Computed values

- YSc3InN5 [Cmmm]: PBEsol density 5.573 g/cm³, mean distance to the nearest neighbour 2.249 Å, lattice constant a 4.601 Å, lattice constant b 23.01 Å, lattice constant c 4.601 Å
- lead monotelluride, two-dimensional (2D) nanosheet: LDA (remark: without LO-TO splitting) top optical phonon 135 cm⁻¹
- wurtzite cadmium monosulfide, +2% (10-10) biaxial strain: vdW-DF-cx lowest optical phonon at the zone centre (negative if imaginary) 37.68 cm⁻¹
- Na3As-type trisodium antimonide, +1.5% biaxial strain in (0001), no Poisson relaxation: r²SCAN (remark: without LO-TO splitting) top optical phonon 201 cm⁻¹
- Sr2NbInO6 [Fm-3m]: PBE energy of formation -2.59 eV per atom
- HfWO$_5$ [Amm2, orthorhombic]: LDA volume 13.8 Å³ per atom
- PdPtS2 [P-3m1]: revPBE energy of formation -0.02 eV per atom
- W$_2$MoN$_3$ [P3m1, trigonal], +2% (0001) biaxial strain: PBE (remark: doubtful) energy relative to the unstrained cell 11.14 meV/atom
- ordered HgS$_{0.5}$Se$_{0.5}$ [P3m1, trigonal]: Stillinger-Weber (force field) bulk modulus 59 GPa
- Ba$_2$SrSn$_3$O$_9$ [P4/mmm, tetragonal]: PBE density 6.666 g/cm³, mean distance to the nearest neighbour 2.241 Å, lattice constant a 4.153 Å, lattice constant c 12.46 Å, mean distance from the Sn site to its 5 nearest neighbours 2.073 Å
- Fe2PtPd5 [P4/mmm]: PBEsol volume 14.0 Å³ per atom
- Ba$_3$Mg$_2$CdB$_3$O$_9$F$_3$ [R3, rhombohedral]: PBE energy of formation -2.79 eV per atom
- NbNi3 [Pmmn], +1.2% biaxial strain in the (010) plane: vdW-DF-cx volume 12.2 Å³ per atom [measured: unstrained NbNi3 (Pmmn): volume 12.44 Å³/atom (diffraction)]
- Li$_2$SnMoO$_6$ [R-3, rhombohedral]: PBE (remark: doubtful: it includes the strain energy of another functional's geometry) energy of formation -1.87 eV per atom
- HfZr2N3 [P21/m]: PET-MAD-S 1.6 (machine-learned potential) volume 12.0 Å³ per atom
- ferrous telluride, two-dimensional (2D) nanosheet: MS2 (remark: doubtful) density of states within about 0.2 eV of the Fermi level 0.226 states/eV per atom, spin polarisation near the Fermi level -10.16 %